DFT results

Calculations on niobium diboride [P6_3/mmc] (with the lattice vectors of WB2) with HSE06 yield a bulk modulus of 379 GPa. With r2SCAN, we obtain for MgCdHg2Te4 [R3m] a bulk modulus of 40 GPa. With PBEsol, we obtain for ordered Al0.8Ga0.2As [I-4] a bulk modulus of 72 GPa. Experiment gives CuAlS2 (I-42d) a bulk modulus of 99 GPa (300 K, X-ray diffraction under pressure). Calculations on chalcopyrite copper aluminum sulfide with PBEsol yield a bulk modulus of 91 GPa. Calculations on ZrTeFI [R3m] (with the lattice vectors of ZrTeHI) with r2SCAN+D3(BJ) yield a bulk modulus of 60 GPa. With EAM (force field), we obtain for Pt3Cu7 [Cm] a bulk modulus of 144 GPa. With r2SCAN, we obtain for PbGeSO6 [P312] a bulk modulus of 137 GPa. Calculations on Ru4Nb3C6 [R-3m] with PET-OMAD-S (machine-learned potential) yield a bulk modulus of 269 GPa. With PET-MAD-S 1.6 (machine-learned potential), we obtain for MgCu2WN4 [I-42m] a bulk modulus of 145 GPa. With PET-OMat-S (machine-learned potential), we obtain for Sr2VInAl2S8 [P-42m] a bulk modulus of 31 GPa. With SevenNet-l3i5 (machine-learned potential), we obtain for ScLaSe3 [P2_1/m] a bulk modulus of 43 GPa. With PBEsol, we obtain for NaAlTiSe4 [I-4] a bulk modulus of 15 GPa. Calculations on CsNaInBi [R3m] with PET-OMat-S (machine-learned potential) yield a bulk modulus of 11 GPa. With PET-OMat-S (machine-learned potential), we obtain for TiMoTaC3 [C2/m] a bulk modulus of 295 GPa. Calculations on CoIrAg14 [Cmmm] with PET-OMat-S (machine-learned potential) yield a bulk modulus of 98 GPa. Calculations on CrVHfN3 [P3m1] with PBEsol yield a bulk modulus of 273 GPa.